Calculated properties

Crystal & Symmetry & Case & measured & Method & Result \\
\hline
Ti$_2$NiCoPd$_2$Si$_2$ & Pm, #6 & - & - & DFT-PBEsol & crystallographic density D$_x$ 7.541 g/cm^3; nearest-neighbor distance averaged over all atoms 2.430 Å; cell length a 4.957 Å; b 4.068 Å; length of lattice vector c 5.270 Å; angle between the a and c axes of the conventional cell 91.53 degrees \\
BN & Fmm2, #42 & - & BN (cubic (c-BN), F-43m): density = 3.49 g/cm³ & rev-vdW-DF2 & crystallographic density D$_x$ 2.303 g/cm^3; nearest-neighbor distance averaged over all atoms 1.449 Å; cell length a 2.512 Å; b 6.558 Å; length of lattice vector c 4.344 Å; d$_{min}$(B–any atom) 1.449 Å \\
WZrHfC & P$\bar{6}$m2, #187 & - & - & DFT (r2SCAN) & crystallographic density D$_x$ 11.81 g/cm^3; nearest-neighbor distance averaged over all atoms 2.412 Å; cell length a 3.125 Å; length of lattice vector c 15.48 Å; average of the 12 shortest interatomic distances from the Zr site 3.153 Å \\
ordered GeS$_{0.5}$Te$_{0.5}$ & P4/mmm, #123 & - & - & DFT-PBE & crystallographic density D$_x$ 5.280 g/cm^3; nearest-neighbor distance averaged over all atoms 2.883 Å; cell length a 4.077 Å; length of lattice vector c 5.768 Å; average of the 6 shortest interatomic distances from the Ge site 2.883 Å \\
Ru$_4$CeP$_{12}$ & Im$\bar{3}$, #204 & - & a = 8.038 Å (X-ray diffraction) & DFT (LDA) & crystallographic density D$_x$ 6.004 g/cm^3; nearest-neighbor distance averaged over all atoms 2.355 Å; cell length a 7.973 Å; average of the 6 shortest interatomic distances from the Ru site 2.319 Å \\
LiAl & P$\bar{6}$m2, #187 & - & LiAl (δ, cubic, Fd-3m): density = 1.725 g/cm³ & DFT-PBEsol & crystallographic density D$_x$ 1.769 g/cm^3; nearest-neighbor distance averaged over all atoms 2.821 Å; cell length a 2.827 Å; length of lattice vector c 4.601 Å; average of the 12 shortest interatomic distances from the Li site 2.824 Å \\
WAs$_2$ & I4/mmm, #139 & - & - & DFT-PBEsol & crystallographic density D$_x$ 10.46 g/cm^3; nearest-neighbor distance averaged over all atoms 2.654 Å; cell length a 3.096 Å; length of lattice vector c 11.05 Å; average of the 10 shortest interatomic distances from the As site 2.934 Å \\
NbTl$_6$AsSe$_8$ & P$\bar{4}$3m, #215 & -2% (001) biaxial strain & - & DFT-PBE & crystallographic density D$_x$ 6.680 g/cm^3; nearest-neighbor distance averaged over all atoms 2.716 Å; shortest Se–X distance (X in the first shell) 2.374 Å; longest Se–neighbour distance in the first coordination sphere 2.418 Å; ε$_⊥$ (normal to the (001) plane) 1.231 % \\
cubic ZrBaO$_3$ & Pm$\bar{3}$m, #221 & - & density = 6.26 g/cm³ (cubic, theoretical (X-ray) density), a = 4.192 Å (cubic perovskite, powder, 300 K, X-ray diffraction) & DFT-PBEsol & crystallographic density D$_x$ 6.277 g/cm^3; nearest-neighbor distance averaged over all atoms 2.264 Å; cell length a 4.182 Å; average of the 6 shortest interatomic distances from the Zr site 2.091 Å \\
SiGe3 & P-4m2 & - & - & DFT-PBEsol & crystallographic density D$_x$ 4.605 g/cm^3; nearest-neighbor distance averaged over all atoms 2.424 Å; cell length a 3.974 Å; length of lattice vector c 5.616 Å; average of the 4 shortest interatomic distances from the Si site 2.415 Å \\
Ga$_2$BiN$_3$ & P3m1, #156 & - & - & DFT-PBE & crystallographic density D$_x$ 7.446 g/cm^3; nearest-neighbor distance averaged over all atoms 2.041 Å; cell length a 3.328 Å; length of lattice vector c 9.079 Å; average of the 4 shortest interatomic distances from the Bi site 2.393 Å \\
willemite-II Si$_3$N$_4$ & I$\bar{4}$3d, #220 & at a pressure of 15 GPa & Si3N4 (β, P63/m) at ambient pressure: density = 3.193 g/cm³ (powder, X-ray density, X-ray diffraction) & DFT (r2SCAN) & crystallographic density D$_x$ 3.665 g/cm^3; nearest-neighbor distance averaged over all atoms 1.716 Å; d$_{min}$(Si–any atom) 1.716 Å \\